triclinic SnC₂N₂S₂ (P1̄, triclinic)
functional: rev-vdW-DF2
remark: doubtful: it includes the strain energy of another functional's geometry
formation energy per atom: 0.1 eV/atom

triclinic GaTlCl₃F₃ (P1, triclinic)
functional: DD-RSH-CAM
calculated band-gap energy: 3.8 eV

SrHfV2O8 (C2/m)
functional: DFT-HSE06
formation energy per atom: -3.0 eV/atom

trigonal rubidium lithium aluminum fluoride (Rb₂LiAlF₆) (P3̄m1, trigonal), -2% (112̄0) biaxial strain
functional: DFT-HSE06
remark: without LO-TO splitting
ω_max(Γ): 716 1/cm

orthorhombic MoTa₃GeP₃ (Amm2, orthorhombic)
functional: WC
density of electronic states g(E) within roughly 0.2 eV on either side of the Fermi level: 0.259 states/eV per atom

2H-InAs
functional: DFT-HSE06
calculated band-gap energy: 0.4 eV
experiment: InAs (wurtzite, P63mc): band gap = 0.48 eV (nanostructure, 10 K, polarized photocurrent spectroscopy)

GaB3N4 (P-43m)
functional: GLLB-SC
calculated band-gap energy: 5.9 eV

triclinic Ge₄S₇O (P1, triclinic)
functional: HISS
volume per atom: 23 Å3/atom

tetragonal Cr₃Sr₂As₂O₂ (I4̄m2, tetragonal)
functional: DFT-HSE06
calculated band-gap energy: 0.0 eV

orthorhombic ordered Hf₁.₅Ti₀.₅Ge (Fmm2, orthorhombic)
functional: DFT-PBEsol
a: 5.203 Å
cell parameter along the b axis: 9.069 Å
c: 9.203 Å
volumetric mass density: 11.14 g/cc
mean NN distance: 2.709 Å

trigonal CoSrO₆Br (P312, trigonal), uniaxial [0001] strain of +0.5%
functional: PET-MAD-S 1.6+D3(BJ) (machine-learned potential)
volume per atom: 12 Å3/atom

rhombohedral strontium platinum fluoride (SrPtF) (R3̄m, rhombohedral)
functional: OFR2
remark: doubtful: it includes the strain energy of another functional's geometry
formation energy per atom: -2.2 eV/atom